Ag1 O1 Rb1 (I4/mmm), -1.5% biaxial strain in (001), no Poisson relaxation by DFT-PBEsol => computed Eg 1.5 eV
Cd2 Mn1 S3 (Imm2), under uniaxial strain of +0.75% in the [010] direction by DFT-PBEsol => atomic volume 23 A^3/atom
Hf2ZrTiO8 (C2/m) by DFT-PBEsol => length of lattice vector a 11.70 angstrom, unit-cell parameter b 3.530 angstrom, c lattice constant 6.062 angstrom, crystallographic density Dx 8.397 g cm⁻³, average nearest-neighbour interatomic distance 2.121 angstrom, conventional-cell β 99.62 °
Co1 Rh1 (P-6m2) by PET-OMat-S (machine-learned potential) => atomic volume 13 A^3/atom
Ge1 Sn1 Te2 (R-3m) by B3LYP => computed Eg 0.8 eV
Al2PAs (R3m), +1.5% biaxial strain in the (0001) plane by DFT-PBEsol => elastic strain energy 4.997 meV per atom, average of the two in-plane principal stresses (tension taken as positive) 2.468 GPa
C3 Ge5 (P-43m) by PET-OMat-S (machine-learned potential) (remark: without LO-TO splitting) => highest-frequency Γ mode without LO–TO splitting 596 cm^-1
O6 Ru1 Sr2 Zr1 (P4/mcc) by MS2 => electronic density of states near the Fermi level (within about 0.4 eV) 0.184 states/eV per atom, spin polarisation near the Fermi level -82.07 %, maximum site-projected spin moment 1.418 Bohr magnetons
wurtzite SiGe, under uniaxial strain of -0.75% in the [1-100] direction by DFT-PBEsol => atomic volume 21 A^3/atom
Br4 Cl2 La1 Sc1 (Pm), under uniaxial strain of -1.5% in the [001] direction by PW91 (remark: doubtful: the cell may not be fully relaxed) => electron effective mass m* 2.16 m0
Na2 O2 Pt1 (Immm) by TPSS => electron effective mass m* 0.88 m0
Pb1 S1 Te1 Zn1 (P4/mmm), P = 1.5 GPa by optB88-vdW => atomic volume 26 A^3/atom
S3 Ti1 (P21/m) by PET-OMat-S+D3(BJ) (machine-learned potential) => atomic volume 18 A^3/atom; vs experiment: volume 18.12 Å³/atom (293 K, diffraction)
MgZnO2 (R-3m) by PBE+D3 => E − E(R3m) -2.29 meV per atom
FeGe2 (Fmmm), at 20 GPa by RPBE => electronic density of states near the Fermi level (within about 0.4 eV) 0.431 states/eV per atom, maximum site-projected spin moment 1.052 Bohr magnetons; vs experiment: FeGe2 (I4/mcm) at ambient pressure: ordered moment 1.2 μB (for Fe)
Si1 Sn1 (P63mc), P = 2 GPa by DFT (r2SCAN) => computed Eg 0.5 eV
RuCoAl2 (P4/mmm), -1.6% biaxial strain in the (001) plane by SevenNet-l3i5 (machine-learned potential) (remark: without LO-TO splitting) => highest-frequency Γ mode without LO–TO splitting 341 cm^-1
As1 Ga3 P2 (Imm2), in the unit cell of In3P2As by GFN1-xTB (tight binding) => G_VRH 26.24 GPa, isotropic Young's modulus in the Voigt–Reuss–Hill (VRH) scheme 59.95 GPa, ν_VRH 0.142, longitudinal wave velocity of the polycrystalline aggregate 4.213 km/s, transverse acoustic velocity vT in polycrystalline form 2.721 km/s, Debye temperature ΘD from the average sound velocity 296.3 K
I1 P1 Ta1 (P-6m2), P-6m2-ordered, unlike-pair fraction 30% by PBE+D3(BJ) => atomic volume 21 A^3/atom
Bi1 Ga2 La1 O6 (P4/mmm), P = 6 GPa by DFT-PBE (remark: doubtful) => hole effective mass (harmonic mean over directions) 1.279 m0
Cd2 S7 Se1 Zn6 (P3m1) by PBEsol+D3 => computed lowest direct bandgap 1.423 eV
Co2 Fe3 Mn1 (P-3m1), (0001)-plane biaxial strain: +1% by DFT-PBEsol => length of lattice vector a 3.993 angstrom, c lattice constant 4.812 angstrom, crystallographic density Dx 8.504 g cm⁻³, average nearest-neighbour interatomic distance 2.403 angstrom, distance from cobalt to the closest atom in its first coordination shell 2.402 angstrom, first-shell Co bond distance (max.) 2.442 angstrom
cubic spinel ZnAl2S4, +1.6% [110] uniaxial strain, lateral dimensions fixed by HSE06@PBE => computed Eg 3.3 eV; vs experiment: unstrained ZnAl2S4 (Fd-3m): band gap 3.5 eV (single crystal, 300 K, optical absorption edge)
orthorhombic ZnGeN2 (Pna21), (001)-plane biaxial strain: +1.5% by PET-OMAD-S (machine-learned potential) => atomic volume 12 A^3/atom; vs experiment: unstrained ZnGeN2 (Pna21): volume 11.40 Å³/atom (diffraction)